First-principles data

PBE gives hexagonal ReSrH₉ (#194) a hole effective mass mh* harmonically averaged over directions of 0.641 m_0, a polycrystalline shear modulus in the Voigt-Reuss-Hill approximation of 18.77 GPa, a VRH-averaged elastic modulus E of 48.10 GPa, a C11 of 59.07 GPa and a C12 of 20.31 GPa. LAK gives monoclinic Cs₄As₃Cl₃ (#8) (remark: doubtful: it includes the strain energy of another functional's geometry) a formation enthalpy of -1.30 eV atom⁻¹. PET-OMAD-S (machine-learned potential) gives δ′-niobium mononitride ((101̄0) plane strained biaxially by -1%) a strain energy Es of 3.619 meV per atom and a mean in-plane stress σ∥ (positive = tensile) of -5.602 GPa. PBE+U gives monoclinic Mn₂Ti₇Na₂O₁₉ (#12) a lattice parameter a of 12.26 Å, a lattice parameter b of 3.800 Å, a c lattice constant of 15.69 Å and an angle β between the conventional lattice vectors a and c of 105.4 °. PET-OMAD-S (machine-learned potential) predicts that wurtzite SiGe (#186) has a polycrystalline shear modulus in the Voigt-Reuss-Hill approximation of 47.13 GPa, a VRH-averaged elastic modulus E of 117.4 GPa and a ΔE relative to R3̄m of 0.74 meV per atom. PBE predicts that tetragonal HZO (#115) (+1% (110) biaxial strain, out-of-plane dimension fixed) has a computed bandgap of 4.22 eV. PBE+D3(BJ) gives hexagonal GaInSeTe (#187) (under 1 GPa) a lattice parameter a of 4.023 Å, a c lattice constant of 16.32 Å, a density ρ of 5.681 g/cm^3, a mean NN distance of 2.632 Å, a smallest first-neighbour distance of tellurium of 2.784 Å and a maximum first-shell bond length around tellurium of 2.784 Å. PBE gives tungsten ((001) plane strained biaxially by -1%) (remark: doubtful) a strain energy Es of 5.366 meV per atom. PBE predicts that hexagonal Zn₁₂CuNi₂La₃ (#189) has a magnetic moment per atom of 0.00 Bohr magnetons per atom. SevenNet-l3i5 (machine-learned potential) gives orthorhombic Pb₂Cd₂PtAu (#22) a cell volume per atom of 24.1 Å3/atom. PBEsol gives Sr2HfMnO6 (P4/mmm) (remark: not the ground state) a cell volume per atom of 12.4 Å3/atom. PBEsol gives monoclinic AlGa₂BN₄ (#6) ((001) plane strained biaxially by -1%) (remark: doubtful) a hole effective mass mh* harmonically averaged over directions of 0.578 m_0. PBEsol predicts that Fe2Pt3CoNi2 (Pmm2) has a formation enthalpy of -0.16 eV atom⁻¹. LDA gives trigonal Hf₆CN₅ (#164) (+1% [11̄00] uniaxial strain) a computed bandgap of 0.00 eV. PBE predicts that tetragonal CdCaO₂ (#123) ((001) plane strained biaxially by +3.6%) has a strain energy Es of 19.78 meV per atom and a mean in-plane stress σ∥ (positive = tensile) of 5.906 GPa. PBEsol predicts that cubic perovskite PbSnO3 (Pm-3m) has a conduction-band effective mass of 0.24 m_0. PBEsol gives In2AlP2As (Imm2) (-1% uniaxial strain along [010]) (remark: doubtful) a static εr of 13.5. SevenNet-l3i5 (machine-learned potential) predicts that hexagonal TiSrN₂ (#187) has a cell volume per atom of 15.7 Å3/atom. rev-vdW-DF2 predicts that monoclinic AlIn₂Sb₃ (#8) has a cell volume per atom of 34.3 Å3/atom. MS2 gives a sheet of ZrSeTe (+2% biaxial strain in its plane) a strain energy Es of 4.607 meV per atom and a mean in-plane 2D stress (positive = tensile) of 1.144 N/m. HSE06 gives tetragonal BaMnPBi (#139) a largest atomic spin magnetic moment of 4.100 μB. PBEsol gives cubic sodium hexafluoroindate (#225) (under 5 GPa) a cell volume per atom of 13.8 Å3/atom. PBE0@PBE predicts that monoclinic ZrHfSe₄ (#12) (remark: doubtful: the step to a band edge, which was taken from another method's bands, may not hold here) has a computed lowest direct band-gap energy E_dir of 1.531 eV. PBEsol predicts that O3-ScNaO₂ (#166) has a cell volume per atom of 11.6 Å3/atom. Experiment gives it a volume of 11.77 Å³/atom (diffraction).